Simulation summary

Calculations on trigonal In3Ni2 (P-3m1) with DFT-PBE yield a formation energy per atom of -0.2 eV atom⁻¹. In the lab, In3Ni2 (P-3m1) shows a formation enthalpy of -103.6 kJ/mol (298.15 K, experimental value quoted from Schmid).
With WC, we obtain for trigonal TiO2 (P3_121) (-0.5% [0001] uniaxial strain) a volume of 19 Å³/atom. When unstrained TiO2 (P42/mnm) is measured, the volume is 10.39 Å³/atom (300 K, diffraction).
With AM05, we obtain for monoclinic NbO2 (C2/m) a density of electronic states g(E) within roughly 0.4 eV on either side of the Fermi level of 0.308 states/eV per atom.
With DFT (LDA), we obtain for a freestanding sheet of TiPbBr6 (uniaxial Δa/a0 = +3.2%, with a the shortest lattice vector) (remark: doubtful) a directional harmonic mean hole mass ⟨1/mh*⟩⁻¹ of 0.850 m0.
Calculations on trigonal PdK2C2 (P-3m1) with DFT-PBEsol yield a mass density of 2.959 g/cm³, an average nearest-neighbour interatomic distance of 2.096 Å, an a-axis length of 5.085 Å, a unit cell dimension c of 5.227 Å and an avg. NN distance at the K site (12 neighbors) of 3.357 Å. Experiment gives PdK2C2 (P-3m1) a = 5.076 Å (4 K, neutron powder diffraction).
Calculations on cubic CeOTe (F-43m) with r2SCAN+D3(BJ) yield a volume of 25 Å³/atom.
With MACE-MPA-0 (machine-learned potential), we obtain for rhombohedral SnAgAuPd (R-3m) an elastic stiffness coefficient c11 of 119.1 GPa, an elastic stiffness coefficient c12 of 96.27 GPa, an elastic stiffness coefficient c13 of 72.82 GPa, an elastic stiffness coefficient c33 of 135.7 GPa and an elastic stiffness coefficient c44 of 6.70 GPa.
Calculations on rhombohedral AlGaIn2S6 (R3) with DFT-PBEsol yield a directional harmonic mean hole mass ⟨1/mh*⟩⁻¹ of 0.639 m0.
Calculations on wurtzite AlAs ((10-10) in-plane biaxial strain of +3.6%) with DFT-PBEsol yield a strain-induced change in total energy of 26.19 meV per atom and a mean in-plane stress σ∥ (positive = tensile) of 4.851 GPa.
Calculations on rhombohedral TaLi2SbO6 (R3) with DFT-PBEsol yield a B0 of 135 GPa.
With DFT-PBEsol, we obtain for cubic MoP (Fm-3m) a density of electronic states g(E) within roughly 0.2 eV on either side of the Fermi level of 1.184 states/eV per atom, a mean Fermi velocity ⟨vF⟩ of 3.927 10⁵ m/s and a relative energy E_rel vs. the WC-type polymorph of 703.3 meV per atom.
Calculations on trigonal Mo2SeS3 (P3m1) with GLLB-SC yield a directional harmonic mean hole mass ⟨1/mh*⟩⁻¹ of 0.865 m0.
Calculations on CaF2 (P42/mnm) with SevenNet-l3i5+D3(BJ) (machine-learned potential) yield a volume of 16 Å³/atom. Experimentally, CaF2 (Fm-3m) has a volume of 13.59 Å³/atom (298 K, diffraction).
Calculations on tetragonal ScLiBa2O4 (P4/mmm) ((001) in-plane biaxial strain of -0.5%) with DFT-PBEsol yield an average electron effective mass of 0.51 m0.
Calculations on trigonal VHf2 (P-3m1) (in the Hf2Ta lattice) with DFT-PBE yield an average nearest-neighbour interatomic distance of 2.875 Å and an avg. NN distance at the V site (12 neighbors) of 2.933 Å.
With PBE+D4, we obtain for Cd5S3Se2 (R3m) (+0.75% uniaxial strain along [0001]) a theoretical bandgap energy of 0.6 eV.